First-principles data

[r²SCAN] Ni2BeSi (P4/mmm, No. 123): formation energy = -0.43 eV atom⁻¹
[vdW-DF-cx] Li4PdPt3H4 (P4/mmm, No. 123): formation energy = -0.40 eV atom⁻¹
[r²SCAN+rVV10] CsSnBrCl2 (P4/mbm): m_e* = 0.17 m₀
[an optimally tuned hybrid (PBE-based, with a spin-orbit correction)] rock-salt AgCl (Fm-3m): calculated energy difference ΔE_g between the smallest direct and fundamental band gaps using the optimally tuned (OT) hybrid = 2.21 eV
[HSE] MoTeSe (P-3m1, No. 164): calculated minimum direct energy gap = 1.62 eV
[r²SCAN+rVV10] PdTeSe (P3m1, No. 156): formation energy = -0.34 eV atom⁻¹
[r²SCAN] MgPdAl (P4/nmm): formation energy = -0.58 eV atom⁻¹
[r²SCAN] NaLi3(BF4)4 (P2/m, No. 10): magnetic moment = 0.00 μB/atom
[r²SCANh] wurtzite AlN (P6_3mc, No. 186): magnetic moment = 0.00 μB/atom
[GGA-PBEsol] Li2CdGe (F-43m): crystallographic density D_x = 5.04 g/cm³, electronic density of states at the Fermi level N(E_F) = 0.06 per eV per atom
[r²SCAN+rVV10] Rb2BrCl5 (R-3m): magnetic moment = 0.00 μB/atom
[r²SCAN, from the optical spectrum] ScIr3B2 (P6/mmm): intraband plasma energy ħω_p = 3.95 eV
[r²SCAN] LiCuO (I4/mmm, No. 139): cell volume per atom = 11.2 A^3/atom; vs experiment: volume 11.50 Å³/atom (diffraction)
[r²SCAN] SmBi(AsO4)2 (I-4, No. 82): ε(0) = 21.3
[r²SCAN, for the best-conducting or the mean polarisation] ScZrP (Pnma, No. 62) (remark: above a zero of ε1 at 0.16 eV that is too damped to count): first plasmon energy E_p (best-conducting or mean polarisation) = 17.81 eV
[rev-vdW-DF2] (SCl2)(I2) (P2/c, No. 13): crystallographic density D_x = 3.54 g/cm³, energy above the lowest-energy combination of other phases = 82 meV per atom